First-principles data

According to GGA-PBE, Hf1 Mn6 Sn6 (space group P6/mmm, hexagonal) has a density of states within about 0.4 eV of the Fermi energy of 0.523 states/eV per atom, a spin polarization near the Fermi level of -3.23 % and a highest spin magnetic moment among all atomic sites of 2.277 μB. Experiment gives Hf1 Mn6 Sn6 (P6/mmm) an ordered moment of 2.18 μB (for Mn, at 2 K, by neutron diffraction).
At the GGA-PBE level, Si3 Sn2 (space group Imm2, orthorhombic) ([100]–[001] shear strain: +1.5%) shows an average nearest-neighbor distance of 2.530 Å, a minimum first-shell distance around Sn of 2.593 Å and a longest center-to-vertex distance in the Sn coordination polyhedron of 2.804 Å.
At the r²SCAN+rVV10 level, H6 Mo1 (space group Im-3m, cubic) shows a volume per atom of 6.7 Å³/atom.
At the GGA-PBEsol level, Sr2ZrTiO6 (space group P4/mbm) shows an energy per atom referenced to the I4/m atomic arrangement of 2.438 meV/atom.
According to PBEsol+U, smithsonite (ZnCO3) (space group R-3c) (+0.5% uniaxial strain along [1-100]) has a calculated band gap E$_{g}$ of 3.93 eV.
According to GGA-PBEsol, Al2 C2 Ti1 W3 (space group P-6m2, hexagonal) has a density of states within about 0.4 eV of the Fermi energy of 0.537 states/eV per atom, an energy per atom referenced to the P3m1 atomic arrangement of 18.16 meV/atom, a polycrystalline shear modulus in the Voigt-Reuss-Hill approximation of 116.9 GPa, an E$_{VRH}$ of 294.8 GPa and a highest zone-center phonon frequency of the computed cell of 710.0 cm-1.
At the SevenNet-l3i5 (machine-learned potential) level, Ge1 O8 Si2 Sn1 (space group Cmm2, orthorhombic) (-0.8% (100) biaxial strain) shows a volume per atom of 9.4 Å³/atom.
According to GGA-PBEsol, Na2O (space group Pn-3m) (on the lattice of Ag2O) has a stiffness matrix element C11 of 47.78 GPa, a stiffness matrix element C12 of 68.05 GPa and a stiffness matrix element C44 of 7.84 GPa.